DFT results

GaN$_{2}$SnZr$_{4}$ (space group P-6m2) by MACE-MPA-0 (machine-learned potential) => Hill shear modulus 73.81 GPa, Hill Young's modulus E$_{H}$ 190.8 GPa, elastic stiffness coefficient c$_{11}$ 252.5 GPa, elastic stiffness coefficient c$_{12}$ 107.0 GPa, elastic stiffness coefficient c$_{13}$ 111.1 GPa, elastic stiffness coefficient c$_{33}$ 216.5 GPa
VMoGe4 (space group Cmmm) by PBEsol => bulk modulus K 164 GPa
GeSbZr (space group P4/nmm), +2% strain applied along the [001] axis by SevenNet-l3i5 (machine-learned potential) => energy relative to the unstrained structure 3.521 meV per atom, uniaxial stress (tension positive) 2.590 GPa
CoSiZn (space group P2$_{1}$/m), fixed CoAlSi cell by MACE-MPA-0 (machine-learned potential) => lowest ω$_{opt}$(Γ) (< 0 if imaginary) 103.5 1/cm
anhydrous calcium sulfate (space group Pmn2$_{1}$) by HSE06 => volume per atom 13.3 A^3/atom [expt.: CaSO4 (Cmcm): volume 12.73 Å³/atom (diffraction)]
WAs2 (space group C2/m), +2.4% biaxial strain in the (010) plane by PBEsol => N(E) within ~0.2 eV of E$_{F}$ 0.432 states/eV per atom, energy relative to the unstrained structure 19.75 meV per atom, average in-plane stress (tensile positive) 7.279 GPa
C$_{3}$Nb$_{3}$W (space group R3m) by HSE06 => volume per atom 11.9 A^3/atom
Pt$_{2}$S$_{2}$Se$_{4}$Zr (space group P3m1), +1.5% [11-20]/[1-100] shear strain by r²SCAN+D3(BJ) (remark: without LO-TO splitting) => top zone-centre optical mode 325 1/cm
AuMgTa$_{2}$ (space group P4/mmm), fixed Ta$_{2}$AuAl cell by rSCAN => N(E) within ~0.2 eV of E$_{F}$ 0.560 states/eV per atom, mean Fermi speed 5.539 10⁵ m/s
GeMgS$_{2}$ (space group P6$_{3}$mc) by rVV10 => bulk modulus K 42 GPa
Ba2SbNbO6 (space group C2/m) by r²SCAN (remark: without LO-TO splitting) => top zone-centre optical mode 733 1/cm
AgCdCl$_{3}$ (space group C2/m) by r²SCAN (remark: doubtful) => hole effective mass (harmonic mean over directions) 2.269 m₀
Lu4SnC2P (space group P-6m2) by BEEF-vdW => N(E) within ~0.2 eV of E$_{F}$ 0.268 states/eV per atom
Hf$_{3}$S$_{3}$Se$_{2}$Te (space group P3m1) by LDA (remark: doubtful: it includes the strain energy of another functional's geometry) => formation energy from the elements -1.40 eV per atom
L11 CuPt (space group R-3m) by WC => ρλ figure of merit for basal-plane transport 6.781 10⁻¹⁶ Ω m², out-of-plane (c-axis) ρλ product 15.50 10⁻¹⁶ Ω m²
Ta$_{2}$TiW (space group F-43m) by EAM (force field) => lowest ω$_{opt}$(Γ) (< 0 if imaginary) 139.4 1/cm
Au$_{2}$CoCuSn$_{2}$ (space group Immm), +1.5% strain applied along the [100] axis by r²SCAN (remark: not the ground state; doubtful; without LO-TO splitting) => top zone-centre optical mode 185 1/cm
VSi2 (space group Cmcm) by HSE06 => N(E) within ~0.2 eV of E$_{F}$ 0.290 states/eV per atom
Cs5F4Cl (space group C2/m) by r²SCAN+D4 => calculated lowest direct band-gap energy E$_{dir}$ 5.842 eV
Cs$_{2}$S$_{2}$Te (space group Cmc2$_{1}$) by r²SCAN => volume per atom 37.3 A^3/atom
molybdenum monocarbide (space group P2$_{1}$/m) by HSE06 => N(E) within ~0.4 eV of E$_{F}$ 0.385 states/eV per atom, highest Γ-point phonon frequency of the simulation cell 648.0 1/cm
Mg$_{3}$O$_{2}$S$_{2}$Zn (space group C2) by PBEsol => bulk modulus K 88 GPa
Nb$_{2}$VZn (space group P4/mmm) by r²SCAN => N(E) within ~0.2 eV of E$_{F}$ 0.819 states/eV per atom, mean Fermi speed 3.469 10⁵ m/s, direction-averaged Drude plasma frequency 4.788 eV, bare in-plane plasma frequency ω$_{p}$,ab 5.013 eV, ħω_p,c 4.303 eV, ⟨ρλ⟩ (orientational average) 9.031 10⁻¹⁶ Ω m²
MoS$_{2}$Se$_{6}$W$_{3}$ (space group Pmm2) by r²SCAN+D3(BJ) => volume per atom 19.9 A^3/atom
KNaS2O5 (space group P21/m) by HSE06 => calculated band gap 4.89 eV
S$_{4}$Se$_{2}$Sn$_{2}$Zr (space group P3m1) by HSE06+D3(BJ) => lowest ω$_{opt}$(Γ) (< 0 if imaginary) 27.12 1/cm
KMg4SbBi2 (space group P4/mmm) by HSE06 => calculated band gap 1.17 eV
scheelite SrWO4 (space group I41/a), +1.6% uniaxial strain along [110] by r²SCAN+D3(BJ) => lowest ω$_{opt}$(Γ) (< 0 if imaginary) 76.16 1/cm, average ε$_{∞}$ 3.364, direction-averaged n(0) 1.834 [expt.: unstrained SrWO4 (I41/a): refractive index 1.8719 (at 589 nm, along c)]
AsRhSe (space group P2$_{1}$3), 20 GPa by LDA => calculated band gap 1.18 eV
ZnAlAsS (space group R3m) by PBEsol => volume per atom 21.1 A^3/atom
Al$_{2}$NiRh (space group Pmma) by SevenNet-l3i5 (machine-learned potential) => volume per atom 13.0 A^3/atom
As$_{4}$Cd$_{2}$GeSn (space group I-4) by LDA => volume per atom 25.7 A^3/atom